Calculated properties

| formula | space group | case | theory | remark | result | experiment |
|---|---|---|---|---|---|---|
| WGeSi | Cmcm | - | PBE | - | density of states N(E) averaged over approximately E_F ± 0.4 eV 0.201 states/eV per atom | - |
| Ge3Sn2SiN8 | Pm | - | MACE-MPA-0 (machine-learned potential) | doubtful: the cell and its end members may not have kept one structure | mixing energy relative to Ge₃Si₃N₈ and Ge₃Sn₃N₈ in the P6̄ structure 40.87 meV/atom | - |
| ordered Hf₀.₅Zr₀.₅O₂ | P2₁/m | F_O center (site 3 of 4), doped with 12.5% fluorine | WC | - | computed largest energy gap near the Fermi level 3.563 eV; computed gap between the highest occupied and lowest unoccupied levels 0.000 eV | - |
| ordered Ta₀.₅Nb₀.₅Co₃ | P6̄m2 | neutral Va_Co center (site 1 of 2), 24-atom host supercell, chemical potentials taken from the elemental phases | PBEsol | - | formation enthalpy 2.11 eV | - |
| VSe₂ | P3̄m1 | +1.5% biaxial strain in the (0001) plane | HSE06 | - | largest local magnetic moment (spin contribution) 1.444 μ_B | - |
| Fe₂Co₃Ni₃ | P4̄m2 | - | SevenNet-l3i5 (machine-learned potential) | - | bulk modulus B_0 182 GPa | - |
| Ga₃AlP₂As₂ | Pm | - | HSE06@PBE | - | computed E_g 1.99 eV | - |
| willemite-II Si3N4 | I-43d | - | r²SCAN+D3(BJ) | - | mean clamped-ion dielectric constant 4.386 | Si3N4 (P63/m): electronic permittivity 4 |
| (110)-oriented full-Heusler Co₂FeSi surface | - | 3.9 Å slab | PBEsol | - | specific surface energy 2.29 J/m2 | - |
| HfS3 | P21/m | sheet, 2 layers | LDA | - | cleavage energy E_cl 0.30 J/m2 | - |
| ordered Mo₀.₅W₀.₅S₂ | C2/m | nanosheet, 1L | PBE | - | computed E_g 1.80 eV | Mo0.5W0.5S2 (alloy, P63/mmc): band gap 2.2 eV (1 layer, 300 K, scanning tunnelling spectroscopy) |
| (100)-oriented C49 HfSi₂ surface | - | 9.1 Å slab | PBEsol | - | avg. NN distance r_NN 2.523 Å; distance between the top and bottom atomic planes of the slab 7.639 Å; minimum interatomic distance 2.354 Å | - |
| (100)-oriented ordered Ga₀.₈Al₀.₂As surface | I4̄ | 4.5 Å slab | PBEsol | - | avg. NN distance r_NN 2.490 Å; distance between the top and bottom atomic planes of the slab 3.914 Å; minimum interatomic distance 2.431 Å | - |
| BiSbTe₃ | - | neutral Va_Te center (next to 2 Bi and 1 Sb) in a sheet, 20-site supercell | PBEsol | doubtful | electron affinity χ 4.36 eV | - |
| SrZn₂Sb₂ | P3̄m1 | Se_Sb center, 1/12 substitution | r2SCAN | - | lattice parameter a 4.529 Å; lattice constant c 7.614 Å; mean distance between the dopant and its 4 nearest neighbours 2.766 Å; relative change in volume per atom -0.615 % | - |
| (112̄0)-oriented ordered FeTe₀.₅Se₀.₅ surface | R3̄m | 7.3 Å slab | RPBE | doubtful | E_vac − E_F 4.24 eV | - |